Within WC, Mo2Co (I4/mcm) is found to have a D(E) averaged from about 0.2 eV below to about 0.2 eV above EF of 1.077 states/eV per atom.
Experimentally, Mn3Si (DO3, Fm-3m) at ambient pressure has an ordered moment of 1.7 μB (for Mn, B site, neutron diffraction). Within OFR2, cubic Mn3Si (#223) (at 6 GPa) is found to have a D(E) averaged from about 0.2 eV below to about 0.2 eV above EF of 1.247 states/eV per atom, a spin polarization P close to the Fermi level of 43.39 % and a maximum local spin moment of 0.716 Bohr magnetons.
Pt3Cu4 (R3m) (at 1.5 GPa) was studied in TPSS, where its D(E) averaged from about 0.2 eV below to about 0.2 eV above EF equals 0.489 states/eV per atom.
Within DFT-PBEsol, tetragonal Al3NiPtRh (#99) (+1.2% uniaxial strain along [110]) is found to have a D(E) averaged from about 0.2 eV below to about 0.2 eV above EF of 0.401 states/eV per atom.
Within HSE12s, tetragonal AgNiRhW (#99) is found to have a D(E) averaged from about 0.2 eV below to about 0.2 eV above EF of 0.861 states/eV per atom and a Fermi velocity averaged over the Fermi surface of 3.951 10⁵ m/s.
monoclinic La4PS2Ti (#10) was studied in DFT-PBEsol, where its D(E) averaged from about 0.2 eV below to about 0.2 eV above EF equals 0.914 states/eV per atom, its spin polarization P close to the Fermi level equals 28.73 % and its maximum local spin moment equals 1.797 Bohr magnetons.
orthorhombic Al4CuRh (#65) was studied in DFT-HSE06, where its D(E) averaged from about 0.2 eV below to about 0.2 eV above EF equals 0.080 states/eV per atom.
Measurements on unstrained Ni0.5Pt0.5 (alloy, Fm-3m) find an ordered moment of 0.28 μB (for Ni, magnetic diffuse neutron scattering). L10 NiPt (P4/mmm) (+3% shear strain between [001] and [100]) was studied in v2-sregTM, where its D(E) averaged from about 0.2 eV below to about 0.2 eV above EF equals 1.060 states/eV per atom, its Fermi velocity averaged over the Fermi surface equals 3.919 10⁵ m/s, its spin polarization P close to the Fermi level equals -54.57 % and its maximum local spin moment equals 0.795 Bohr magnetons.